hexagonal SiSe in P6<sub>3</sub>mc, no. 186 by BEEF-vdW -> ΔE<sub>f</sub> 0.29 eV atom⁻¹
TiRhAgSn in F-43m by MACE-MPA-0 (machine-learned potential) -> ΔE<sub>f</sub> -0.32 eV atom⁻¹
Be2Si2PAs3 in C2 by TPSS -> ΔE<sub>f</sub> -0.26 eV atom⁻¹
orthorhombic Co<sub>2</sub>Ir<sub>6</sub>Ni in Fmmm, no. 69 by PET-OMat-S (machine-learned potential) -> ΔE<sub>f</sub> 0.03 eV atom⁻¹
C5H3Cl2HgI2P in C2/c by r2SCAN+D3(BJ)+SOC -> ΔE<sub>f</sub> -0.15 eV atom⁻¹
SiTe3 in P4/mmm by LDA -> ΔE<sub>f</sub> 0.18 eV atom⁻¹
NbIr2 in Fd-3m by r2SCAN-L -> ΔE<sub>f</sub> -0.22 eV atom⁻¹
CuAuNiSn2 in P3m1 by LAK (remark: doubtful: it includes the strain energy of another functional's geometry) -> ΔE<sub>f</sub> 0.08 eV atom⁻¹
tetragonal W<sub>8</sub>Zn in I4/mmm, no. 139 by r2SCAN (remark: doubtful: it includes the strain energy of another functional's geometry) -> ΔE<sub>f</sub> 0.17 eV atom⁻¹
monoclinic HfPt<sub>2</sub>S<sub>6</sub> in C2/m, no. 12 by rev-vdW-DF2 -> ΔE<sub>f</sub> -0.84 eV atom⁻¹
CoNi2Ge4 in R-3m by PBEsol -> ΔE<sub>f</sub> -0.25 eV atom⁻¹
hexagonal HfFe<sub>6</sub>Ge<sub>4</sub>Si<sub>2</sub> in P6/mmm, no. 191 by LDA (remark: doubtful: it includes the strain energy of another functional's geometry) -> ΔE<sub>f</sub> -0.48 eV atom⁻¹
COS in R3m by WC (remark: doubtful: it includes the strain energy of another functional's geometry) -> ΔE<sub>f</sub> -0.47 eV atom⁻¹
potassium gold(III) chloride (KAuCl₄) in C2/c by PBEsol -> ΔE<sub>f</sub> -0.97 eV atom⁻¹ [experiment: KAuCl4 (P21/c): formation enthalpy -609 kJ/mol (isoperibol solution calorimetry)]
rhombohedral Ga<sub>2</sub>Al<sub>2</sub>BAs<sub>5</sub> in R3m, no. 160 by PBEsol -> ΔE<sub>f</sub> -0.17 eV atom⁻¹
rhombohedral WCu<sub>4</sub> in R-3m, no. 166 by r2SCAN -> ΔE<sub>f</sub> 0.23 eV atom⁻¹
triclinic C<sub>14</sub>H<sub>14</sub>N<sub>4</sub>S<sub>6</sub> in P-1, no. 2 by r2SCAN (remark: doubtful: it includes the strain energy of another functional's geometry) -> ΔE<sub>f</sub> -0.03 eV atom⁻¹
tetragonal Ti<sub>8</sub>NiCu<sub>3</sub> in P4/mmm, no. 123 by r2SCAN -> ΔE<sub>f</sub> -0.17 eV atom⁻¹
K5CuAs2 in R-3m by HSE06 -> ΔE<sub>f</sub> -0.40 eV atom⁻¹
monoclinic MoFe<sub>3</sub>B<sub>4</sub> in Cc, no. 9 by PBEsol -> ΔE<sub>f</sub> -0.39 eV atom⁻¹
cubic Ca<sub>2</sub>YSbO<sub>6</sub> in Fm-3m, no. 225 by MACE-MPA-0 (machine-learned potential) -> ΔE<sub>f</sub> -2.66 eV atom⁻¹
cubic ordered Al<sub>0.5</sub>Ga<sub>0.5</sub> in Pm-3m, no. 221 by RPA@r2SCAN -> ΔE<sub>f</sub> 0.11 eV atom⁻¹
orthorhombic Sc<sub>4</sub>CoCu<sub>3</sub> in Pmm2, no. 25 by MACE-MPA-0 (machine-learned potential) -> ΔE<sub>f</sub> -0.27 eV atom⁻¹
Mo2CrRuN4 in P-3m1 by BLYP -> ΔE<sub>f</sub> -0.32 eV atom⁻¹